First-principles data

Calculations on Ga3AlPAs3 [Cm] with DFT (r2SCAN) yield a shortest distance between two atoms of 2.369 Å.
Experiment gives LaTaO4 (Cmc21) a volume of 13.61 Å³/atom (diffraction). With r2SCAN+rVV10, we obtain for LaTaO4 [P2/c] a volume of 13.7 Å³/atom.
Calculations on the point defect Nb_Ti (q = 0) in TiNbB4 [P-3m1] (54-atom cell) with DFT-PBEsol yield a density of states within about 0.4 eV of the Fermi level of 0.255 states/eV per atom.
With DFT (LDA), we obtain for AlGe2TaO8 [I-4m2] (remark: doubtful) a hole mass (harmonic mean over directions) of 2.075 m_e.
With DFT-PBEsol, we obtain for the (110) RuNiAl2 surface [P4/mmm] (4.2 Å film) a mean distance to the nearest neighbour of 2.467 Å, a distance between the film's outermost nuclei of 2.137 Å and a shortest distance between two atoms of 2.445 Å.
Calculations on a sheet of VS2 [P-3m1] (2 layers) with PBE+D3(BJ) yield a density of states within about 0.2 eV of the Fermi level of 0.697 states/eV per atom.
In experiments on SiO2 (P3221), a = 4.9, c = 5.4 Å (quartz, single crystal). Calculations on low quartz (SiO2) with DFT-PBEsol yield a lattice constant a of 4.950 Å and a lattice constant c of 5.442 Å.
With DFT-PBEsol, we obtain for MgZnGe2Te6 [Pm] a mean distance from Mg to its 5 nearest neighbours of 2.895 Å and a mean distance from Zn to its 5 nearest neighbours of 2.775 Å.